First-principles data

Calculations on ScPtPdIn (space group F-43m) with HSE12 (remark: without LO-TO splitting) yield a highest optical phonon frequency at Γ of 220 1/cm. Calculations on PtLa2O2 (space group I4/mmm) with SevenNet-l3i5 (machine-learned potential) (remark: without LO-TO splitting) yield a highest optical phonon frequency at Γ of 433 1/cm. With PET-OMAD-S (machine-learned potential), we obtain for ordered Rb2S0.5Se0.5 (space group R-3m) (remark: without LO-TO splitting) a highest optical phonon frequency at Γ of 160 1/cm. Calculations on ordered Sn0.5Ge0.5Se0.5Te0.5 (space group Pmn21) with LDA (remark: without LO-TO splitting) yield a highest optical phonon frequency at Γ of 175 1/cm. With optPBE-vdW, we obtain for TiTe2 (space group P63mc) (remark: without LO-TO splitting) a highest optical phonon frequency at Γ of 260 1/cm. With HSE06, we obtain for Co2CaBP (space group I4mm) (remark: without LO-TO splitting) a highest optical phonon frequency at Γ of 522 1/cm. Calculations on Li6OTe2 (space group Fm-3m) with PBEsol (remark: without LO-TO splitting) yield a highest optical phonon frequency at Γ of 576 1/cm. Calculations on stannite SnCdCu2S4 (space group I-42m) (P = 6 GPa) with r2SCAN (remark: without LO-TO splitting) yield a highest optical phonon frequency at Γ of 381 1/cm. Calculations on Cs3SO4H (space group P-43m) with vdW-DF2 (remark: without LO-TO splitting) yield a highest optical phonon frequency at Γ of 925 1/cm. Calculations on Ga4In2PSb5 (space group P3m1) with PBEsol (remark: without LO-TO splitting) yield a highest optical phonon frequency at Γ of 328 1/cm. With non-SCC DFTB (tight binding), we obtain for w-BN (space group P63mc) (remark: without LO-TO splitting) a highest optical phonon frequency at Γ of 962 1/cm. Experiment gives BN (hexagonal, AA' stacking, P63/mmc) a highest zone-centre phonon of 1367 cm⁻¹ (infrared spectroscopy). Calculations on ordered Cd0.8Mg0.2S (space group I-4m2) with r2SCAN (remark: without LO-TO splitting) yield a highest optical phonon frequency at Γ of 362 1/cm.